DFT results

MnGa12 (space group Im-3, No. 204) by AM05 -> total magnetic moment per atom 0.0 μB/atom
L12 Mn3Ge, uniaxial strain ∥ [001]: +2.4% by r2SCAN meta-GGA -> total magnetic moment per atom 2.4 μB/atom; vs lab value: unstrained Mn3Ge (D0_22, I4/mmm): saturation moment per atom = 0.23 μB (298 K, composition Mn3.4Ge)
Hf2ZrCrN2 (space group Amm2, No. 38) by r2SCAN meta-GGA -> total magnetic moment per atom 0.3 μB/atom
ScCoPdIn (space group F-43m, No. 216) by DFT (PBEsol) -> total magnetic moment per atom 0.2 μB/atom
copper metasilicate (space group Pmma, No. 51), -1% (001) biaxial strain by DFT-LDA (remark: not the ground state) -> total magnetic moment per atom 0.2 μB/atom
cubic perovskite strontium ferrate(IV) by DFT (PBEsol) -> total magnetic moment per atom 0.7 μB/atom; vs lab value: saturation moment per atom = 0.7 μB (in a saturating field, 4 K, pulsed-field magnetization along [111])
Y2Mn4Sn3Si (space group Amm2, No. 38) by DFT (PBEsol) (remark: not the ground state) -> total magnetic moment per atom 0.8 μB/atom
CrAu5 (space group Cmmm, No. 65), -1.5% (001) biaxial strain by HSEsol -> total magnetic moment per atom 0.0 μB/atom
Co4AlIn2Ge (space group Pmmm, No. 47), +4.5% (001) biaxial strain by DFT (PBEsol) -> total magnetic moment per atom 0.2 μB/atom
Cs2VI3F (space group Immm), +3% uniaxial strain along [010] by DFT-LDA -> total magnetic moment per atom 0.4 μB/atom
MnPt3Ga2 (space group P-3m1, No. 164) by WC (remark: not the ground state) -> total magnetic moment per atom 0.7 μB/atom
Mn2NiPt9 (space group P-3m1, No. 164) by HSE06 hybrid DFT -> total magnetic moment per atom 1.0 μB/atom
FeRu3Al4 (space group P4/mmm, No. 123), in the FeNi3Al4 lattice by r2SCAN meta-GGA -> total magnetic moment per atom 0.2 μB/atom
TmBi2O4I (space group P4/mmm, No. 123) by HSE06 hybrid DFT -> total magnetic moment per atom 0.2 μB/atom
CrRh2Pt (space group C2/m) by AM05+SOC -> total magnetic moment per atom 0.4 μB/atom
Fe3ZnC (space group Pm-3m, No. 221) by DFT (PBEsol) -> total magnetic moment per atom 0.8 μB/atom
manganese(II) oxide (space group P63mc, No. 186), in the CdO lattice by HSE06 hybrid DFT -> total magnetic moment per atom 2.5 μB/atom
Mn2CoIn (space group F-43m) by optB88-vdW (remark: not the ground state) -> total magnetic moment per atom 1.9 μB/atom; vs lab value: saturation moment per atom = 0.475 μB (polycrystal, 5 K, SQUID)
MnPd2O6 (space group P-31m) by rVV10 -> total magnetic moment per atom 0.3 μB/atom
CeCuGe (space group P63/mmc, No. 194), +1.6% biaxial strain in (0001), no Poisson relaxation by AM05+SOC -> total magnetic moment per atom 0.3 μB/atom; vs lab value: unstrained CeCuGe (P63/mmc): saturation moment per atom = 0.4 μB (powder, 4.2 K, magnetization to 35 T extrapolated to zero field)
VRu2Si (space group Fm-3m, No. 225), pressurized to 7.5 GPa by HSE06 hybrid DFT (remark: not the ground state) -> total magnetic moment per atom 0.2 μB/atom
Cu2MoBr6 (space group R-3, No. 148), +1.2% (0001) biaxial strain by rVV10 -> total magnetic moment per atom 0.2 μB/atom
nickel carbodiimide (space group Cmcm, No. 63) by r²SCAN-L -> total magnetic moment per atom 0.0 μB/atom
SrCoS2O8 (space group C2/m), on the lattice of BaCoS2O8 by DFT (PBEsol) -> total magnetic moment per atom 0.2 μB/atom